Computed values

Compound & Symmetry & System & Theory & Computed band gap [eV] & experiment \\
\hline
Mg2YSbO6 & R-3 & - & DSH & 7.3 & - \\
Al$_{4}$GaP$_{4}$As & Imm2, orthorhombic & - & DD-r2SCANH & 2.4 & - \\
tungsten molybdenum nitride WMoN$_{2}$ & P3m1, trigonal & - & DFT (PBEsol) & 0.0 & - \\
In$_{3}$PSb$_{2}$ & Imm2, orthorhombic & - & PBE0-1/3+SOC & 1.3 & - \\
barium strontium zinc sulfide Ba$_{3}$SrZn$_{2}$S$_{6}$ & Cm, monoclinic & - & HLE17 & 2.9 & - \\
GaB$_{2}$N$_{2}$P & P3m1, trigonal & - & HISS & 0.0 & - \\
1T-ZrTe2 & P-3m1 & +3% uniaxial strain along [11-20], other dimensions held & HSEsol & 0.0 & - \\
TiSiC2 & P63mc & - & HSE06 hybrid DFT & 1.7 & - \\
Cu & - & -1% strain applied along the [110] axis & HSE06 hybrid DFT & 0.0 & unstrained Cu (Fm-3m): band gap 0 eV (a metal, no gap) \\
MgCo$_{4}$Te$_{2}$Se$_{3}$ & P1, triclinic & - & HSE06 hybrid DFT & 0.0 & - \\
zircon LuVO$_{4}$ & - & - & HSE03 & 4.2 & band gap 3.8 eV (single crystal) \\
indium aluminum phosphide InAl$_{4}$P$_{5}$ & I$\bar{4}$, tetragonal & - & optB88-vdW & 1.8 & - \\
Pb$_{3}$Sn$_{2}$Se$_{4}$Te & R3m, rhombohedral & +4.5% [0001]/[1$\bar{1}$00] shear strain & HSE06 hybrid DFT & 0.5 & - \\
strontium zinc silicide SrZn$_{3}$Si & I4mm, tetragonal & - & HSE06 hybrid DFT & 0.0 & - \\
Cs2Ca2Br5Cl & Amm2 & - & HSE06 hybrid DFT & 5.8 & - \\
iron sulfide FeS & P4/nmm, tetragonal & -1% strain applied along the [100] axis & r2SCAN+D3(BJ) & 0.0 & FeS (P-62c): band gap 0.1 eV (p-type) \\
BP & R$\bar{3}$m, rhombohedral & - & r2SCAN meta-GGA & 1.0 & BP (F-43m): band gap 2.0 eV (298 K) \\
Li$_{3}$HF$_{2}$ & P$\bar{3}$m1, trigonal & - & HSE06 hybrid DFT & 6.4 & - \\
Cs2NaRhF6 & No. 225 & biaxial ε∥ = +4.5%, (001) plane & r2SCAN meta-GGA & 2.5 & - \\
In$_{2}$S$_{2}$BrI & Pmm2, orthorhombic & - & HSE06+D3(BJ) & 2.3 & - \\
HfAu$_{2}$Al intermetallic & P6$_{3}$/mmc, hexagonal & - & rev-vdW-DF2 & 0.0 & - \\
Cu3Pt & Pmm2 & - & HSEsol & 0.0 & Cu3Pt (disordered fcc (A1), Fm-3m): band gap 0 eV (metallic, no gap) \\
cesium yttrium lutetium sulfide Cs$_{2}$YLuS$_{4}$ & P$\bar{3}$m1, trigonal & - & DFT (PBEsol) & 1.9 & - \\
BiP3S6 & P21/m & - & rVV10 & 0.4 & - \\